SnTe (R3m) by MS2 => cell volume per atom 30.9 Å³/atom [experiment: SnTe (Fm-3m): volume = 31.11 Å³/atom (diffraction)]
trigonal Co2In3 (P-3m1, #164) by PET-OMat-S (machine-learned potential) => cell volume per atom 17.9 Å³/atom
trigonal TiCuAl4 (P3m1, #156) by r2SCAN meta-GGA => cell volume per atom 15.4 Å³/atom
trigonal LaHfBiO6 (P312, #149) by r2SCAN meta-GGA => cell volume per atom 15.1 Å³/atom
orthorhombic Cs2SnBrCl3I2 (Fmm2, #42) by DFT (PBEsol) => cell volume per atom 35.9 Å³/atom
triclinic TiBrCl2 (P1, #1) by r2SCAN+D3(BJ)-ATM => cell volume per atom 25.2 Å³/atom
orthorhombic germanium(IV) sulfide (Fdd2, #43) by GAM => cell volume per atom 28.5 Å³/atom [experiment: volume = 24.82 Å³/atom (diffraction)]
rhombohedral ordered Ge0.5Sn0.5S0.5Se0.5 (R-3m, #166) by r2SCAN meta-GGA => cell volume per atom 23.3 Å³/atom
monoclinic AuGeAs2 (C2/m, #12), +3% biaxial strain in the (100) plane by DFT (PBEsol) => cell volume per atom 20.6 Å³/atom
Cs2TaOBrCl4 (I4mm) by r2SCAN+D3(BJ)-ATM => cell volume per atom 30.7 Å³/atom
tetragonal SrSc2S4 (I422, #97) by r2SCAN meta-GGA => cell volume per atom 26.3 Å³/atom [experiment: SrSc2S4 (Pnma): volume = 21.44 Å³/atom (diffraction)]
trigonal HfMoInN (P-3m1, #164) by mBEEF => cell volume per atom 15.5 Å³/atom